{"compound": "AlGaAsSb", "space_group": "Cc", "method": "LDA", "lowest zone-center optical phonon frequency (negative if imaginary) [cm⁻¹]": 68.20}
{"compound": "Mg3Sc4Rh", "space_group": "P4/mmm", "method": "SevenNet-0 (machine-learned potential)", "remark": "doubtful: it relaxed to a cell whose proportions differ from the given one's by over 8%", "volume per atom [Å³/atom]": 21.5}
{"compound": "Na2CdSiSeTe3", "space_group": "Cm", "method": "r2SCAN0+SOC", "volume per atom [Å³/atom]": 30.9}
{"compound": "SnO2 (stannic oxide)", "space_group": "P21/c", "method": "optB88-vdW", "remark": "doubtful: it relaxed to a cell whose proportions differ from the given one's by over 8%", "volume per atom [Å³/atom]": 12.0, "measured": "SnO2 (P42/mnm): volume 11.97 Å³/atom (diffraction)"}
{"compound": "In2Al5Sb4As3", "space_group": "R3m", "system": "2 GPa", "method": "PBEsol", "volume per atom [Å³/atom]": 27.0}
{"compound": "Cd2MnCl6", "space_group": "P-31m", "method": "PBEsol+DMFT", "long-time d-shell moment in the paramagnet (maximum over sites) [μB]": 4.872, "largest instantaneous d-shell magnetic moment [μB]": 4.885}
{"compound": "α-Bi2O3", "space_group": "P21/c", "system": "+0.8% biaxial strain in the (001) plane", "method": "GW (G0W0@PBEsol)", "calculated Eg [eV]": 3.09, "measured": "unstrained Bi2O3 (α, monoclinic, P21/c): band gap 2.85 eV"}
{"compound": "CaO (calcia)", "system": "uniaxial strain ε = -0.8% along [110]", "method": "HSE06", "calculated smallest valence-to-conduction band gap at the same k-point [eV]": 5.710, "measured": "unstrained CaO (NaCl structure, Fm-3m): smallest direct gap 6.88 eV (2 K, at X)"}
{"compound": "chalcopyrite cadmium tin arsenide", "method": "HSE06", "calculated Eg [eV]": 0.28, "measured": "band gap 0.26 eV (chalcopyrite, 298 K)"}
{"compound": "Na4SSe", "space_group": "P4/mmm", "method": "r2SCAN", "calculated Eg [eV]": 2.85}
{"compound": "W3VCN", "space_group": "Imm2", "system": "biaxial ε∥ = -1.5%, (010) plane", "method": "optB86b-vdW", "average DOS within approximately ±0.2 eV of the Fermi level [states/eV per atom]": 0.401}
{"compound": "Nb3Sn2S5Se5", "space_group": "P3m1", "method": "r2SCAN+D3(BJ)", "remark": "without LO-TO splitting", "highest optical phonon frequency at Γ [cm⁻¹]": 370}